Task: estimate the DFT (r2SCAN) result for TaWCN in Pmm2, no. 25.
Answer: density of states within about 0.2 eV of the Fermi energy 0.082 states/eV per atom

Task: estimate the DFT (r2SCAN) result for CoNiGeSi in Pm, no. 6 (-0.8% strain applied along the [100] axis).
Answer: density of states within about 0.2 eV of the Fermi energy 0.317 states/eV per atom

Q: What does DFT (r2SCAN) give for B$_4$N$_3$Sb in Cm, no. 8?
A: The density of states within about 0.2 eV of the Fermi energy is 0.203 states/eV per atom.

Q: What does DFT-PBEsol give for Si2GeC in Cm?
A: The density of states within about 0.2 eV of the Fermi energy is 0.138 states/eV per atom.

Task: estimate the DFT-PBE result for nisbite (NiSb$_2$) ((001)-plane biaxial strain: -2.4%).
Answer: density of states within about 0.2 eV of the Fermi energy 0.403 states/eV per atom and average in-plane stress (σ$_{xx}$ + σ$_{yy}$)/2 (tensile > 0) -4.449 GPa

Task: estimate the DFT-PBE result for CrB-type VB in Cmcm, no. 63.
Answer: density of states within about 0.2 eV of the Fermi energy 0.302 states/eV per atom and average band velocity magnitude at E$_F$ 3.918 10⁵ m/s

Task: estimate the TPSS result for Pt$_2$GaSb in Pmn2$_1$, no. 31 ((001)-plane biaxial strain: +1.2%).
Answer: density of states within about 0.2 eV of the Fermi energy 0.257 states/eV per atom

Q: What does DFT-PBEsol give for cubic Sr2RuSnO6 in Fm-3m?
A: The density of states within about 0.2 eV of the Fermi energy is 0.435 states/eV per atom, the spin polarization ratio near the Fermi energy is -90.16 % and the maximum local spin moment is 1.383 μ_B.

Task: estimate the WC result for NiCu$_4$ in C2/m, no. 12 (+3% (001) biaxial strain, out-of-plane dimension fixed).
Answer: density of states within about 0.2 eV of the Fermi energy 0.477 states/eV per atom, ΔE vs. the undeformed cell 24.12 meV atom⁻¹ and average in-plane stress (σ$_{xx}$ + σ$_{yy}$)/2 (tensile > 0) 10.70 GPa

Task: estimate the DFT (LDA) result for FePtNi$_6$ in P4/mmm, no. 123 ((001)-plane biaxial strain: -4.5%).
Answer: density of states within about 0.2 eV of the Fermi energy 1.315 states/eV per atom, spin polarization ratio near the Fermi energy -56.69 % and maximum local spin moment 2.642 μ_B

Q: What does DFT-PBE give for InAuNiSn in P3m1, no. 156?
A: The density of states within about 0.2 eV of the Fermi energy is 0.533 states/eV per atom, the average band velocity magnitude at E$_F$ is 7.323 10⁵ m/s, the direction-averaged ω$_p$ is 6.691 eV, the ab-plane unscreened plasma frequency is 7.416 eV, the bare c-axis plasma frequency ω$_p$,c is 4.933 eV and the direction-averaged resistivity scaling figure of merit (ρ$_{0λ}$) is 9.398 10⁻¹⁶ Ω m².

Task: estimate the DFT-PBEsol result for anti-CdI2-type Ta$_2$C (pressure: 20 GPa).
Answer: density of states within about 0.2 eV of the Fermi energy 0.230 states/eV per atom

Q: What does DFT (LDA) give for α-Sn in Fd$\bar{3}$m, no. 227 (pressure: 3 GPa)?
A: The density of states within about 0.2 eV of the Fermi energy is 0.041 states/eV per atom.

Task: estimate the DFT-PBE result for MnS in Fm-3m (remark: not the ground state).
Answer: density of states within about 0.2 eV of the Fermi energy 0.614 states/eV per atom, average band velocity magnitude at E$_F$ 5.732 10⁵ m/s, spin polarization ratio near the Fermi energy -19.68 % and maximum local spin moment 3.900 μ_B
As measured, MnS (Fm-3m) has an ordered moment of 4.54 μB (for Mn, at 4.2 K, by neutron diffraction).

Task: estimate the DFT-PBE result for rutile NbO$_2$.
Answer: density of states within about 0.2 eV of the Fermi energy 0.511 states/eV per atom, G$_H$ 98.44 GPa, E$_{Hill}$ 259.1 GPa, elastic constant C$_{11}$ 320.5 GPa, elastic constant C$_{12}$ 230.6 GPa and elastic constant C$_{13}$ 169.6 GPa
When NbO2 (tetragonal, I41/a) is measured, the shear modulus is 97.19 GPa (296 K, Hill average from single-crystal constants, ultrasonic pulse).

Task: estimate the GFN1-xTB (tight binding) result for NbWS2Se2 in P3m1 (-2.4% biaxial strain in the (0001) plane).
Answer: density of states within about 0.2 eV of the Fermi energy 0.754 states/eV per atom, ΔE vs. the undeformed cell 10.77 meV atom⁻¹ and average in-plane stress (σ$_{xx}$ + σ$_{yy}$)/2 (tensile > 0) -4.217 GPa

Q: What does DFT-PBEsol give for Li$_2$InPb in Fm$\bar{3}$m, no. 225 (remark: doubtful)?
A: The density of states within about 0.2 eV of the Fermi energy is 0.331 states/eV per atom and the average band velocity magnitude at E$_F$ is 11.64 10⁵ m/s.

Task: estimate the DFT-PBE result for ZrPd$_2$NiGe$_4$ in Pm, no. 6.
Answer: density of states within about 0.2 eV of the Fermi energy 0.500 states/eV per atom

Task: estimate the PW91 result for TiSi in Cmmm, no. 65 ((001)-plane biaxial strain: +4.5%).
Answer: density of states within about 0.2 eV of the Fermi energy 0.673 states/eV per atom

Q: What does DFT (LDA) give for MnPtNi6 in P4/mmm (at 5 GPa)?
A: The density of states within about 0.2 eV of the Fermi energy is 1.604 states/eV per atom, the spin polarization ratio near the Fermi energy is -34.96 % and the maximum local spin moment is 2.938 μ_B.

Task: estimate the DFT (LDA) result for NbWS$_4$ in P$\bar{6}$m2, no. 187.
Answer: density of states within about 0.2 eV of the Fermi energy 0.430 states/eV per atom

Q: What does DFT-PBEsol give for MnP-type NiSi in Pnma (+3.38% shear strain between [100] and [010])?
A: The density of states within about 0.2 eV of the Fermi energy is 0.288 states/eV per atom.

Q: What does DFT-PBE give for AuCu in P6$_3$/mmc, no. 194?
A: The density of states within about 0.2 eV of the Fermi energy is 0.265 states/eV per atom.

Task: estimate the DFT (LDA) result for AgIn in C2/m, no. 12 ((001)-plane biaxial strain: +3%).
Answer: density of states within about 0.2 eV of the Fermi energy 0.331 states/eV per atom, average band velocity magnitude at E$_F$ 11.97 10⁵ m/s and average in-plane stress (σ$_{xx}$ + σ$_{yy}$)/2 (tensile > 0) 2.535 GPa